First-principles data

PBE predicts that a 2D sheet of ordered W₀.₅Mo₀.₅S₂ has an electron affinity of 4.12 eV.
Experimentally, AlAs (F-43m) has a volume of 22.67 Å³/atom (diffraction). RPBE gives WZ AlAs a volume of 24.4 Å³/atom.
Experimentally, Fe (Im-3m) has a volume of 11.70 Å³/atom (8 K, diffraction). r²SCAN gives bcc Fe (space group Im3̄m, #229) a volume of 11.8 Å³/atom.
r2SCAN+rVV10 predicts that BaBi2HfO6 (space group R32) has a calculated band gap of 0.90 eV.
r²SCAN predicts that WSSe (space group P6̄m2, #187) (remark: doubtful: it includes the strain energy of another functional's geometry) has a formation energy of -0.75 eV/atom.
Measurements on CdSe (P63mc) find a shear modulus of 15.3 GPa, a Young's modulus of 50 GPa, a C11 of 74.9 GPa (single crystal, 298 K), a C12 of 46.09 GPa (wurtzite, single crystal, 298 K, adiabatic) and a C13 of 39.3 GPa (hexagonal, point group 6mm, single crystal). r²SCAN predicts that wurtzite CdSe (space group P6₃mc, #186) has a shear modulus (Hill average) of 14.85 GPa, a Young's modulus (Hill average) of 40.68 GPa, an elastic constant C11 of 72.79 GPa, an elastic constant C12 of 44.67 GPa and an elastic constant C13 of 37.61 GPa.
PBEsol predicts that ZrOSe (space group P213) has a lattice constant a of 5.795 Å, a density of 6.354 g/cm³ and a mean distance to the nearest neighbour of 2.287 Å.
PET-OMat-S (machine-learned potential) gives PtCu2Al (space group R-3m) a lowest optical phonon at the zone centre (negative if imaginary) of 75.49 cm⁻¹.
PBE gives LuSc2F9 (space group Cmmm) a volume of 17.9 Å³/atom.
LAK predicts that HfSrP₂ (space group R3̄m, #166) (under 1 GPa pressure) has a density of states within about 0.2 eV of the Fermi level of 0.081 states/eV per atom.
MACE-MPA-0 (machine-learned potential) predicts that RuHfSr₂O₆ (space group I4/m, #87) (remark: without LO-TO splitting) has a highest zone-center phonon frequency of 730 cm-1.
PBEsol predicts that a sheet of GeBi2Te4 (+2% uniaxial strain along a shortest lattice vector) has a mean distance to the nearest neighbour of 2.998 Å, a height between the outermost atoms of 10.85 Å, a shortest distance from Te to its first shell of neighbours of 2.964 Å, a longest distance from Te to its first shell of neighbours of 3.240 Å and a transverse strain in the plane of -0.462 %.
PBEsol gives ZnCaMgO₃ (space group P3m1, #156) an elastic constant C33 of 203.1 GPa and an elastic constant C44 of 7.34 GPa.
SevenNet-0 (machine-learned potential) predicts that HfZrGe2O8 (space group I-4) has a shear modulus (Hill average) of 79.62 GPa, a Young's modulus (Hill average) of 211.9 GPa, an elastic constant C11 of 365.5 GPa, an elastic constant C12 of 164.3 GPa, an elastic constant C13 of 134.2 GPa and an elastic constant C33 of 296.3 GPa.
MACE-MPA-0 (machine-learned potential) gives GaCuOTe (space group P3m1, #156) a volume of 19.3 Å³/atom.
r²SCAN gives MgB2SnO6 (space group R-3) (remark: doubtful: it includes the strain energy of another functional's geometry) a formation energy of -2.57 eV/atom.
LDA predicts that Cr₂SbTe₂ (space group P6₃/mmc, #194) (remark: doubtful: it includes the strain energy of another functional's geometry) has a formation energy of 0.08 eV/atom.
SCAN predicts that NiFeBa₂O₆ (space group P4/mmm, #123) (remark: doubtful: it includes the strain energy of another functional's geometry) has a formation energy of -1.99 eV/atom.
PBE gives AlGa₂ScO₆ (space group R3, #146) (-1.5% (0001) biaxial strain) (remark: doubtful) an energy relative to the unstrained cell of 6.599 meV/atom.
MACE-MPA-0 (machine-learned potential) gives NbLuO₂ (space group R3̄m, #166) a formation energy of -2.31 eV/atom.
MACE-MPA-0 (machine-learned potential) predicts that CuCo₇ (space group C2/m, #12) has a shear modulus (Hill average) of 94.33 GPa, a Young's modulus (Hill average) of 242.7 GPa, a Poisson's ratio (Hill average) of 0.286, a longitudinal speed of sound in a polycrystal of 5.934 km/s, a transverse speed of sound in a polycrystal of 3.247 km/s and an elastic Debye temperature of 484.1 K.
PET-OMat-S (machine-learned potential) predicts that ordered Hf₀.₅Zr₀.₅C (space group R3̄m, #166) (uniaxial strain ε = -3.6% along [11̄00]) has an energy relative to the unstrained cell of 20.94 meV/atom and a uniaxial stress, positive in tension of -14.88 GPa.
When unstrained Si (Si(IV), hexagonal hP4, P63/mmc) is measured, a = 3.8, c = 6.28 Å (293 K, metastable phase). When unstrained Si (diamond type, Fd-3m) is measured, the density is 2.33 g/cm³. PBEsol predicts that hexagonal diamond Si (space group P63/mmc) (-1% uniaxial strain along [1-100]) has a lattice constant a of 3.800 Å, a lattice constant c of 6.335 Å, a density of 2.340 g/cm³, a mean distance to the nearest neighbour of 2.338 Å, a shortest distance from Si to its first shell of neighbours of 2.338 Å and a longest distance from Si to its first shell of neighbours of 2.365 Å.
SevenNet-l3i5 (machine-learned potential) predicts that CdMn2ZnTe4 (space group R3m) has a bulk modulus of 38 GPa.